optB86b-vdW run on thortveitite (Sc2Si2O7) in C2/m, +1% uniaxial strain along [001] finished: mean atomic volume = 12 Å³ per atom; vs measured: unstrained Sc2Si2O7 (C2/m): volume = 11.47 Å³/atom (diffraction)
HSE06 hybrid DFT run on Ba4PBiO in I4mm finished: calculated band gap = 1.2 eV
PET-OMAD-S (machine-learned potential) run on BaGa2Te4 in P4/nbm finished: elastic stiffness c44 = 13.56 GPa, VRH Poisson's ratio = 0.256, polycrystalline longitudinal sound velocity = 2.706 km s⁻¹, v_t (polycrystal) = 1.549 km s⁻¹, Debye temperature from elastic constants = 158.9 K
OFR2 run on In2Al2N3As in Pm finished: ΔH_f = -0.4 eV per atom
r2SCAN meta-GGA run on YCd2SbO6 in R3 finished: mean atomic volume = 13 Å³ per atom
GGA-PBEsol run on HgNaFrS2 in I-4m2 finished: mean atomic volume = 28 Å³ per atom
HSE06 hybrid DFT run on Sc3La2P4As in Imm2, +1.6% biaxial strain parallel to (010) finished: electronic DOS in a window of about ±0.2 eV centered on the Fermi energy = 0.051 states/eV per atom, energy difference ΔE with respect to the unstrained lattice = 7.191 meV atom⁻¹, average in-plane normal stress (+ tensile, − compressive) = 3.050 GPa
AM05 run on Na2LiCe3S6 in C2/m (remark: doubtful: it includes the strain energy of another functional's geometry) finished: energy of mixing ΔE_mix (reference states: NaCeS2 and LiCeS2, both in space group R-3m) = 8.570 meV atom⁻¹
r2SCAN meta-GGA run on Tl2AgIrCl6 in P-3m1 (remark: without LO-TO splitting) finished: ω_max(Γ) = 316 cm^-1
TASK run on AlInBAs3 in Pmn2_1 finished: conduction-band effective mass = 0.37 m_e
r2SCAN meta-GGA run on BiCu2Ag in Pmmn (remark: without LO-TO splitting) finished: ω_max(Γ) = 203 cm^-1
r2SCAN meta-GGA run on AlGaCu2 in C2/m finished: mean atomic volume = 13 Å³ per atom
r2SCAN meta-GGA run on AgRuLu2C in P4/mmm, constrained to the La2RuAgC lattice finished: ρλ figure of merit for c-axis transport = 10.49 10⁻¹⁶ Ω m²
M06-SX run on Zn2OCl2 in P-3m1 finished: calculated minimum vertical band gap = 3.565 eV
GGA-PBEsol run on body-centered cubic vanadium metal, uniaxial strain ε = +1.5% along [111] finished: ρλ figure of merit for c-axis transport = 3.275 10⁻¹⁶ Ω m², energy difference ΔE with respect to the unstrained lattice = 0.739 meV atom⁻¹, tension-positive uniaxial stress = 1.325 GPa
LDA (VWN) run on RuMn2Ti2 in R-3m finished: electronic DOS in a window of about ±0.2 eV centered on the Fermi energy = 1.298 states/eV per atom, spin polarisation in the vicinity of the Fermi level = -19.40 %, largest atomic spin magnetic moment = 2.550 Bohr magnetons
PET-MAD-S 1.6 (machine-learned potential) run on ZnBaSi3 in I-4m2 finished: elastic stiffness c44 = 31.34 GPa, VRH Poisson's ratio = 0.312, polycrystalline longitudinal sound velocity = 4.553 km s⁻¹, v_t (polycrystal) = 2.380 km s⁻¹, Debye temperature from elastic constants = 290.6 K
HSE06 hybrid DFT run on RuNb2Ti2 in R-3m finished: ΔH_f = -0.3 eV per atom
PET-OMAD-S (machine-learned potential) run on PbCaS2 in C2/m finished: ΔH_f = -1.4 eV per atom
r2SCAN meta-GGA run on Be2LiNaAs2 in P-3m1 finished: conduction-band effective mass = 0.41 m_e
r2SCAN meta-GGA run on InK3P2 in Ibam finished: a = 7.677 Å, unit-cell parameter b = 14.50 Å, lattice constant c = 6.801 Å, crystal density = 2.580 g/cc, mean NN distance = 2.944 Å; vs measured: a = 7.658, b = 14.489 Å (diffraction, on the paper's own axes), density = 2.58 g/cm³ (orthorhombic, X-ray density)
GGA-PBEsol run on CdPbSe2 in Pmc2_1 finished: conduction-band effective mass = 0.45 m_e
Stillinger-Weber (force field) run on HgCd3Se3Te in P3m1 finished: mean atomic volume = 29 Å³ per atom
r2SCAN meta-GGA run on CsCl-type AlPd, +1.2% biaxial strain parallel to (001) finished: calculated band gap = 0.0 eV
HSE06+D3 run on copper(I) dicyanamide (CuC2N3) in Cmcm finished: calculated band gap = 3.9 eV
CHGNet 0.3.0 (machine-learned potential) run on Hg2Cu4SiGeS8 in Pm, uniaxial strain ε = -1% along [100] finished: mean atomic volume = 20 Å³ per atom
DFT-LDA run on HgMgSe2 in I-42d, uniaxial strain ε = +1% along [001] finished: mean atomic volume = 27 Å³ per atom
BEEF-vdW run on MgLaNO in Pmc21 finished: lowest optical-branch frequency at the BZ center (negative for an imaginary mode) = 77.85 cm^-1
MS0 run on CuLuO2 in P6_3/mmc, -0.5% biaxial strain parallel to (10-10) finished: mean atomic volume = 15 Å³ per atom
r2SCAN meta-GGA run on Ga2In2PSb3 in P3m1 finished: calculated band gap = 0.0 eV
r2SCAN meta-GGA run on Cs2SrCl4 in I4/mmm, on the lattice of Cs2CaCl4 finished: lowest optical-branch frequency at the BZ center (negative for an imaginary mode) = 35.43 cm^-1, average electronic part of the relative permittivity = 2.491, n_avg (long-wavelength limit, mean over directions) = 1.578, double refraction (n_e − n_o) = 0.007
r2SCAN meta-GGA run on K4FrBr5 in Immm finished: lowest optical-branch frequency at the BZ center (negative for an imaginary mode) = 21.50 cm^-1